With r2SCAN, from the Fermi surface, we obtain for PdAg₂S [Cmcm, no. 63] a ⟨ωp⟩ of 2.15 eV. Calculations on Ir₂In₃ [P3̄m1, no. 164] with r2SCAN, from the Fermi surface yield a ⟨ωp⟩ of 5.38 eV. With r2SCAN, from the Fermi surface, we obtain for Rh₄SnSb [Cmcm, no. 63] a ⟨ωp⟩ of 3.06 eV. Calculations on AcIn₄ [Imma, no. 74] with r2SCAN+rVV10, from the Fermi surface yield a ⟨ωp⟩ of 4.20 eV. With r2SCAN+rVV10, from the Fermi surface, we obtain for RbHf2Se6 [Immm] a ⟨ωp⟩ of 4.41 eV. Calculations on AuBe₂ [Fd3̄m, no. 227] with r2SCAN, from the Fermi surface yield a ⟨ωp⟩ of 6.24 eV. With r2SCAN+rVV10, from the Fermi surface, we obtain for lautite (CuAsS) a ⟨ωp⟩ of 0.33 eV. With r2SCAN+rVV10, from the Fermi surface, we obtain for Nb₃Al₂ [P4/mbm, no. 127] a ⟨ωp⟩ of 3.59 eV. Calculations on HfOs2 [I41/amd] with r2SCAN+rVV10, from the Fermi surface yield a ⟨ωp⟩ of 5.35 eV. Calculations on MgTi₃N₄ [Cmmm, no. 65] with r2SCAN, from the Fermi surface yield a ⟨ωp⟩ of 5.06 eV. With r2SCAN, from the Fermi surface, we obtain for Pd₃Se₄ [Fd3̄m, no. 227] a ⟨ωp⟩ of 2.86 eV. Calculations on Ti₃Ni₄Zn [R3̄m, no. 166] with r2SCAN, from the Fermi surface yield a ⟨ωp⟩ of 2.97 eV. Calculations on NiIrB [Fdd2] with r2SCAN, from the Fermi surface yield a ⟨ωp⟩ of 2.85 eV. Calculations on KTa2Se4 [Pm] with r2SCAN+rVV10, from the Fermi surface yield a ⟨ωp⟩ of 1.22 eV. With r2SCAN, from the Fermi surface, we obtain for tetragonal V₅Si₃ a ⟨ωp⟩ of 1.99 eV. Measurements on it find a plasma energy of 2.9 eV (Drude fit to optical constants). With r2SCAN, from the Fermi surface, we obtain for Y2Mg3 [I4/mmm] a ⟨ωp⟩ of 3.63 eV.